{"formula": "Hf2CoPd9", "sg": "P4/mmm, no. 123", "xc": "PBEsol", "volume [Å^3/atom]": 14.9}
{"formula": "gurimite (barium orthovanadate)", "xc": "r2SCAN", "volume [Å^3/atom]": 15.9, "lab value": "volume 15.70 Å³/atom (diffraction)"}
{"formula": "Mn2W7", "sg": "P-3m1, no. 164", "xc": "optPBE-vdW", "volume [Å^3/atom]": 15.3}
{"formula": "Mg4LaAl3", "sg": "P4/mmm, no. 123", "case": "(100) plane strained biaxially by -3%", "xc": "HSE06", "volume [Å^3/atom]": 23.2}